ordered Sn0.2Si0.8C (space group Imm2)
functional: GGA-PBE
CBM effective mass: 0.30 m0

Ti2Mo2CN (space group Imm2), (100) slab, 6.3 Å slab
functional: GGA-PBEsol
work function: 3.84 eV

ordered Si1.5Ge0.5C (space group P21), Ge-site As (As_Ge), 1 in every 4 substituted
functional: GGA-PBEsol
density of electronic states g(E) within roughly 0.4 eV on either side of the Fermi level: 0.190 states/eV per atom

RuCoNi (space group P3m1), (11-20) slab, 6.4 Å slab
functional: GGA-PBEsol
remark: doubtful
net magnetization: 0.73 μB/atom

HfSnSe2Te2 (space group Pm), neutral Se vacancy defect (Vac_Se) (next to 1 Hf and 2 Sn), 24-atom supercell, referenced to the pure elements
functional: r2SCAN+D3(BJ)
E_form: 1.77 eV

Ga2AsSb (space group R3m)
functional: GGA-PBEsol
remark: doubtful
density of electronic states g(E) within roughly 0.4 eV on either side of the Fermi level: 0.048 states/eV per atom

HfW2GeO8 (space group Immm)
functional: TPSS
calculated Eg: 0.00 eV

FePTe3 (space group C2/m), ultrathin sheet, thickness of 2 layers
functional: rVV10
remark: doubtful
calculated Eg: 0.00 eV

AlScO3 (space group P3m1)
functional: HSEsol
calculated minimum direct band gap: 5.179 eV

In2GaNSb2 (space group I-4m2), (100) slab, 6.1 Å slab
functional: GGA-PBEsol
mean nearest-neighbor separation: 2.412 Å
shortest interatomic distance d_min: 2.125 Å

hafnium oxide (HfO2), thin film exposing the (100) face, ≈8-Å-thick layer
functional: optB88-vdW
E_vac − E_VBM: 7.49 eV

SnSi2Ge3 (space group I-4m2), C substituting for Ge (next to 4 Si), 6.67% C
functional: HSE06@PBE
calculated maximum gap around the Fermi energy: 0.752 eV
calculated highest occupied to lowest unoccupied eigenvalue gap: 0.752 eV

zircon-type yttrium orthovanadate, (110) slab, 5.0 Å slab
functional: PET-MAD-S 1.6 (machine-learned potential)
γ_surf: 0.89 J/m^2

C15 TaV2 (space group Fd-3m), neutral H interstitial, 24-atom cell
functional: r²SCAN
maximum change in position of a host atom: 0.064 Å

cadmium chloride (CdCl2) (space group R-3m)
functional: HSE
calculated maximum gap around the Fermi energy: 4.952 eV
calculated highest occupied to lowest unoccupied eigenvalue gap: 4.952 eV
expt.: band gap 6.4 eV (single crystal, near-normal-incidence reflectance)

RbO3Cl (space group R3m), (11-20) slab, 6.1 Å slab
functional: GGA-PBE
conduction band minimum below the vacuum level: 1.16 eV